C8H8N2Br2 (C2/m): calculated and measured properties

Volume. Calculations give 11.63 Å³/atom with r²SCAN+rVV10. Experiment gives 12.27 Å³/atom (295 K, diffraction).